{"formula": "ZrW2NbC4", "sg": "C2/m, no. 12", "xc": "r²SCAN", "volume per atom [A^3/atom]": 11.2}
{"formula": "IrMn", "sg": "P4/mmm, no. 123", "experiment": "volume 13.53 Å³/atom (diffraction)", "xc": "r²SCAN", "volume per atom [A^3/atom]": 13.7}
{"formula": "FeMnAl2", "sg": "P4/mmm", "xc": "r²SCAN", "remark": "doubtful: it relaxed to a cell whose proportions differ from the given one's by over 8%", "volume per atom [A^3/atom]": 13.3}
{"formula": "ScTiPd6", "sg": "P4/mmm, no. 123", "case": "+2% biaxial strain parallel to (001)", "xc": "r²SCAN", "volume per atom [A^3/atom]": 15.5}
{"formula": "PbMoF6", "sg": "Fm-3m, no. 225", "xc": "PBEsol", "volume per atom [A^3/atom]": 21.1}
{"formula": "β-mercury(II) sulfide", "experiment": "volume 25.05 Å³/atom (diffraction)", "xc": "LDA", "volume per atom [A^3/atom]": 24.7}
{"formula": "Ta2PtAl3", "sg": "R-3m, no. 166", "xc": "PBEsol+SOC", "volume per atom [A^3/atom]": 15.3}
{"formula": "NaCrS2 (sodium thiochromite)", "sg": "P-3m1, no. 164", "experiment": "NaCrS2 (R-3m): volume 17.67 Å³/atom (4 K, diffraction)", "xc": "HSE06", "volume per atom [A^3/atom]": 18.0}
{"formula": "AuBSe2", "sg": "I-42d, no. 122", "xc": "AM05", "volume per atom [A^3/atom]": 18.6}
{"formula": "Ru2AgCu3", "sg": "Amm2, no. 38", "case": "uniaxial strain ε = +3% along [001]", "xc": "HSE06", "volume per atom [A^3/atom]": 13.7}
{"formula": "D022-MgAl3", "sg": "I4/mmm", "xc": "HSEsol", "volume per atom [A^3/atom]": 17.4}
{"formula": "Cd3Mg2SSe4", "sg": "R3m", "xc": "r²SCAN", "volume per atom [A^3/atom]": 27.1}